Simulation summary

Q: What does hybrid DFT (HSE06) give for ordered Hf0.5Zr0.25Ti0.25O2 in P2/m?
A: The calculated lowest direct band-gap energy E_dir is 3.982 eV.

Task: estimate the DFT (PBEsol) result for ZrHfO4 in I-4m2 (on the lattice of ZrTiO4).
Answer: calculated lowest direct band-gap energy E_dir 4.428 eV

Task: estimate the hybrid DFT (HSE06) result for Al2InAs3 in P3m1.
Answer: calculated lowest direct band-gap energy E_dir 1.701 eV

Task: estimate the hybrid DFT (HSE06) result for Al3Ga2InAs2P4 in P1.
Answer: calculated lowest direct band-gap energy E_dir 2.307 eV

Task: estimate the DFT (PBEsol) result for Al3NP2 in P3m1 (remark: doubtful: the gap is so narrow that the bands may be crossed or inverted).
Answer: calculated lowest direct band-gap energy E_dir 0.050 eV

Q: What does DFT-LDA give for InAl3PAs3 in Pm (-1.6% uniaxial strain along [001])?
A: The calculated lowest direct band-gap energy E_dir is 1.179 eV.

Q: What does SCAN give for Sc4GaN5 in R-3m (on the lattice of Sc4InN5)?
A: The calculated lowest direct band-gap energy E_dir is 1.772 eV.

Q: What does GLLB-SC give for HfAsI in P3m1 (+2% isotropic strain within the (0001) plane)?
A: The calculated lowest direct band-gap energy E_dir is 2.532 eV.

Experimentally, unstrained Si3N4 (c (cubic), Fd-3m) has a band gap of 4.8 eV.
Q: What does DFT (PBEsol) give for β-Si3N4 in P63/m (uniaxially strained by +3.6% along [1-100])?
A: The calculated lowest direct band-gap energy E_dir is 4.299 eV.

Q: What does DFT (r2SCAN) give for ordered Sn0.5Ge0.5S in Cmc21?
A: The calculated lowest direct band-gap energy E_dir is 1.223 eV.

Experimentally, unstrained SiC (cubic, F-43m) has a smallest direct gap of 6.0 eV (300 K).
Q: What does DFT (PBEsol) give for 27R-SiC in R3m (uniaxially strained by -1% along [1-100])?
A: The calculated lowest direct band-gap energy E_dir is 3.053 eV.

Q: What does HSEsol give for NaPAsI in P4mm?
A: The calculated lowest direct band-gap energy E_dir is 1.909 eV.

Q: What does DFT (PBEsol) give for TaNbO5 in Pm (at 3 GPa)?
A: The calculated lowest direct band-gap energy E_dir is 2.590 eV.

When unstrained SiO2 (P42/mnm) is measured, the optical gap is 8.75 eV (single crystal, 290 K, optical absorption threshold).
Task: estimate the HSE06@PBE result for beta-quartz SiO2 (-2.4% isotropic strain within the (0001) plane).
Answer: calculated lowest direct band-gap energy E_dir 7.543 eV

Q: What does hybrid DFT (HSE06) give for Hf2ZrTiS8 in P2/m (+3% uniaxial strain along [010])?
A: The calculated lowest direct band-gap energy E_dir is 1.262 eV.

Experimentally, PbS0.5Se0.5 (alloy, Fm-3m) has a band gap of 0.33 eV (300 K).
Task: estimate the DFT (PBEsol) result for Pb2SSe in R-3m.
Answer: calculated lowest direct band-gap energy E_dir 0.187 eV

Q: What does GFN1-xTB (tight binding) give for AlB7N4P4 in Pmm2?
A: The calculated lowest direct band-gap energy E_dir is 0.476 eV.

Experiment gives Mg0.5Zn0.5O (alloy, P63mc) a band gap of 4.5 eV (film).
Task: estimate the mBJ result for ordered Mg0.5Zn0.5O in P3m1 (uniaxially strained by +1% along [0001]).
Answer: calculated lowest direct band-gap energy E_dir 3.329 eV

Task: estimate the DFT (r2SCAN) result for Ge3C2S2 in P3 (+3% biaxial strain in the (0001) plane, other dimensions held) (remark: doubtful: the gap is so narrow that the bands may be crossed or inverted).
Answer: calculated lowest direct band-gap energy E_dir 0.243 eV

Measurements on WPb2O5 (C2/c) find a band gap of 3.4 eV (powder, UV/Vis reflectance edge).
Q: What does revTPSS give for WPb2O5 in Pnma?
A: The calculated lowest direct band-gap energy E_dir is 1.663 eV.

Task: estimate the DFT (PBE) result for Mg2TlRbF6 in P4/mmm.
Answer: calculated lowest direct band-gap energy E_dir 4.821 eV

Q: What does DFT-LDA give for Na2H2OS in Pm (+1.6% [001] uniaxial strain, lateral dimensions fixed)?
A: The calculated lowest direct band-gap energy E_dir is 3.067 eV.

Measurements on HfO2 (phase not stated) find a smallest direct gap of 5.9 eV.
Q: What does PBE+rVV10L give for cubic HfO2?
A: The calculated lowest direct band-gap energy E_dir is 3.768 eV.

Task: estimate the rev-vdW-DF2 result for GeSb2S2Te2 in R3m (remark: doubtful: the gap is so narrow that the bands may be crossed or inverted).
Answer: calculated lowest direct band-gap energy E_dir 0.230 eV

Task: estimate the RPBE+D3 result for CsGeClI2 in Pmmm.
Answer: calculated lowest direct band-gap energy E_dir 1.912 eV

As measured, GaAs (F-43m) has a band gap of 1.42 eV (sphalerite, 298 K).
Q: What does B3LYP give for zinc-blende GaAs in F-43m?
A: The calculated lowest direct band-gap energy E_dir is 1.462 eV.

Measurements on unstrained In2Ge2O7 (C2/m) find a band gap of 4.43 eV.
Task: estimate the DFT (r2SCAN) result for pyrochlore In2Ge2O7 (+3.6% isotropic strain within the (001) plane).
Answer: calculated lowest direct band-gap energy E_dir 1.332 eV

Task: estimate the r2SCAN+D4 result for ordered AgCuCl1.5Br0.5 in Pmm2.
Answer: calculated lowest direct band-gap energy E_dir 0.337 eV

As measured, unstrained ZnIn2Se4 (alloy, I-42m) has a smallest direct gap of 1.82 eV.
Q: What does DFT (PBEsol) give for ZnIn2Se4 in Aem2 (+1.2% biaxial strain in the (001) plane)?
A: The calculated lowest direct band-gap energy E_dir is 0.845 eV.

Task: estimate the DFT (PBEsol) result for Ge3Hf3N8 in P-6 (-2% isotropic strain within the (0001) plane).
Answer: calculated lowest direct band-gap energy E_dir 1.450 eV

Q: What does rSCAN give for a sheet of MoSeTe (+0.75% in-plane uniaxial strain perpendicular to the shortest lattice vector)?
A: The calculated lowest direct band-gap energy E_dir is 1.302 eV.

Q: What does PBE0@PBE give for Na4SnO3 in Cc (-2.4% biaxial strain in the (100) plane, other dimensions held)?
A: The calculated lowest direct band-gap energy E_dir is 3.590 eV.